DFT results

When PtYGe (space group #44) is calculated with r²SCAN, the mean atomic volume is 19 Å3/atom. When orthorhombic perovskite samarium scandate is calculated with GGA-PBE, the mean atomic volume is 13 Å3/atom. Measurements on it find a volume of 12.70 Å³/atom (diffraction). When Mn2Bi2Sr3O9 (space group #44) is calculated with r²SCAN, the mean atomic volume is 15 Å3/atom. When Rb3(OH)3·2H2O (space group #1) is calculated with r2SCAN+rVV10, the mean atomic volume is 12 Å3/atom.